vanadium mononitride (VN) (No. 186) by PET-OMat-S (machine-learned potential) => average volume per atom 11 Å³ per atom [measured: VN (Fm-3m): volume = 8.77 Å³/atom (diffraction)]
Pd5CdSe (No. 123), Mg replacing Cd, 1 in 4 by PBE => ΔE_sub -1.0 eV
La2OSe2 (No. 14) by MACE-MPA-0 (machine-learned potential) => average volume per atom 25 Å³ per atom
ordered Cs0.5K0.5Br, slab model of the (11-20) surface, about 7 Å thick, with Tl for the outermost Cs by PBE => EA 2.2 eV
Li16Nb2N8O (No. 148) by PBEsol => theoretical largest energy gap near the Fermi level 3.404 eV, theoretical E_LUMO − E_HOMO 3.404 eV
SrSi2 (P4132), As substituting for Si, 1 in 16 by r2SCAN => a 6.568 Å, average distance from the dopant site to its 3 nearest neighbors 2.522 Å, relative variation of the volume per atom 1.106 %
MoSeTe (P-3m1), sheet, 1 layer by LDA (remark: doubtful) => EA 4.4 eV
ordered In0.75Al0.25N (No. 156), neutral missing N atom (site 3 of 4), 32-atom cell by LDA (remark: doubtful) => net spin magnetisation per cell 0.470 Bohr magnetons, maximum spin magnetic moment on a single atom 0.058 Bohr magnetons
Ba2Pd4BiAs3 (No. 107), Cu replacing Pd, 12.5% Cu by r2SCAN => density of electronic states g(E) within roughly 0.4 eV on either side of the Fermi level 0.341 states/eV per atom
Ga2TeSe (P-3m1), sheet, 1 layer by HSE06@PBE (remark: doubtful) => EA 3.9 eV
GaAlSb2 (R3m), neutral Ga-on-Al antisite, 28-atom cell by HSE06@PBE => theoretical largest energy gap near the Fermi level 0.776 eV, theoretical E_LUMO − E_HOMO 0.776 eV
wurtzite cadmium selenide, As replacing Se, 1 in 18 by PBE (remark: doubtful) => net spin magnetisation per cell 0.365 Bohr magnetons, maximum spin magnetic moment on a single atom 0.073 Bohr magnetons
RuNiSi2 (No. 123), (110) slab, 8.2 Å film by PBEsol => average distance from each atom to its closest neighbor 2.411 Å, vertical distance between the film's topmost and bottommost nuclei 6.279 Å, minimum distance between any two atoms 2.353 Å
ordered Cd0.5Zn0.5Te (No. 31), (100) slab, 9.0 Å film by PBE0@PBE => theoretical energy band gap 3.2 eV
ScBiSb2Te6, nanosheet by PBE (remark: doubtful) => EA 4.0 eV
LiSrSbS3 (No. 14), Ni replacing Li, 1 in 4 by PBE => net spin magnetisation per cell 1 Bohr magnetons, maximum spin magnetic moment on a single atom 0.776 Bohr magnetons
lead dibromide (PbBr2), nanosheet by PET-OMAD-S (machine-learned potential) => average in-plane Young's modulus Y_2D 12.52 N/m
Al2SbAs (P-4m2), Sn substituting for As, 1 in 8 by PBE+D3(BJ) => theoretical largest energy gap near the Fermi level 0.540 eV, theoretical E_LUMO − E_HOMO 0.000 eV
Be2PI (No. 160), nanosheet, 3 layers by PBE+D3(BJ) (remark: doubtful) => valence band maximum below the vacuum level 5.2 eV
ZrSn3Se8, sheet by revPBE => valence band maximum below the vacuum level 6.1 eV
ordered Hf0.5Ti0.5O2 (No. 12), (001) slab, 21.7 Å film by PBEsol => valence band maximum below the vacuum level 6.8 eV
rutile titania (No. 136), (101) slab, 5.0 Å film by PBEsol => surface energy σ 1.0 J/m² [measured: TiO2 (rutile, P42/mnm): mean surface energy = 2.2 J/m² (calorimetry)]
tantalum(V) oxide (Ta2O5) (No. 12) by PBE0@PBE => theoretical energy band gap 5.7 eV [measured: Ta2O5 (phase not stated): band gap = 4.0 eV (approximate)]
Hf2Zr2CN3 (No. 160), O replacing N (next to 3 Hf and 3 Zr), 16.7% O by r2SCAN => density of electronic states g(E) within roughly 0.4 eV on either side of the Fermi level 0.298 states/eV per atom
NbSn2Se6 (No. 12), nanosheet, 1 layer by PET-OMat-S (machine-learned potential) (remark: doubtful: it includes the strain energy of another functional's geometry) => E_f -0.4 eV atom⁻¹
ordered Cd0.5Hg0.5S (No. 31) by r2SCAN (remark: doubtful) => E_f -0.5 eV atom⁻¹
PdCo2Si6 (P-3m1), (10-11) surface, 12.4 Å film by PBE => density of electronic states g(E) within roughly 0.2 eV on either side of the Fermi level 0.358 states/eV per atom
CoAuSi4 (No. 166), (11-20) slab, 7.8 Å film by PBE => average distance from each atom to its closest neighbor 2.319 Å, vertical distance between the film's topmost and bottommost nuclei 6.081 Å, minimum distance between any two atoms 2.237 Å
ordered Sc0.5Al0.5N (No. 166), C replacing N, 1 in 14 by PET-OMat-S (machine-learned potential) => ΔE_sub 3.7 eV
Ni4SnSi3 (Pmm2) by r2SCAN => theoretical energy band gap 0.0 eV
delafossite LaCuO2 (No. 166), (10-10) slab, 6.7 Å film by HSE06 => theoretical energy band gap 1.3 eV
Y2OTe2 (No. 187), (11-20) slab, 6.0 Å film by PBE => surface energy σ 0.4 J/m²